First-principles data

HSE06 predicts that fergusonite TaYO4 (space group C2/c) (remark: without LO-TO splitting) has a highest zone-center phonon frequency of 831 cm-1. Experiment gives it a highest zone-centre phonon of 825 cm⁻¹ (powder, Raman at room temperature).

r2SCAN predicts that monoclinic InAlGaB2N5 (space group Cm) (-2.4% biaxial strain parallel to (001)) has a lattice constant a of 15.11 Å, a lattice constant b of 2.877 Å, a lattice constant c of 4.370 Å, a density of 5.508 g/cm³, a mean distance to the nearest neighbour of 1.695 Å and a shortest distance from Al to its first shell of neighbours of 1.862 Å.